Computed values

* Fe3Al2Si in P-3m1, +2% biaxial strain in the (0001) plane: SevenNet-l3i5 (machine-learned potential) volume 11.6 Å³/atom
* Zr<sub>6</sub>Ge<sub>2</sub>N in P-31m, under biaxial strain of +1% in the (11-20) plane: r2SCAN volume 20.7 Å³/atom
* YInIr2O7 in Imma: SevenNet-l3i5 (machine-learned potential) volume 12.0 Å³/atom
* ZnNiO<sub>2</sub> in Pmmm: PET-OMat-S (machine-learned potential) volume 9.8 Å³/atom
* Xe in P63/mmc, at 6 GPa: HSE06+D3 volume 39.5 Å³/atom
* LuOH in F-43m: PBEsol volume 11.2 Å³/atom
* WO<sub>3</sub> (tungstia) in Pbcn, under biaxial strain of -3% in the (001) plane: HSE06 volume 13.4 Å³/atom; vs experiment: unstrained WO3 (P21/c): volume 13.22 Å³/atom (diffraction)
* NaAg<sub>2</sub>InCl<sub>6</sub> in R3: PBEsol volume 23.6 Å³/atom
* Pb<sub>2</sub>Si<sub>3</sub>O<sub>8</sub> in C2/m: MACE-MPA-0 (machine-learned potential) volume 13.4 Å³/atom
* Ti<sub>2</sub>InGa in P4/mmm: PBEsol volume 16.8 Å³/atom
* Pb<sub>3</sub>HgZnS<sub>5</sub> in R3m: r2SCAN volume 29.5 Å³/atom
* C6H20Cl2N2O10 in C2/c, at 6 GPa: PET-OMat-S+D3(BJ) (machine-learned potential) volume 7.1 Å³/atom; vs experiment: C6H20Cl2N2O10 (C2/c) at ambient pressure: volume 8.63 Å³/atom (150 K, diffraction)
* Ag<sub>3</sub>CuY<sub>4</sub>Te<sub>8</sub> in P-4: PBEsol volume 34.6 Å³/atom
* AuInSnTe<sub>4</sub> in I-4: PBEsol volume 32.6 Å³/atom
* CsGeN in P4/nmm: r2SCAN-L volume 32.4 Å³/atom
* Nb3MoN4 in P-6m2, +1% biaxial strain in the (0001) plane: PBEsol volume 10.4 Å³/atom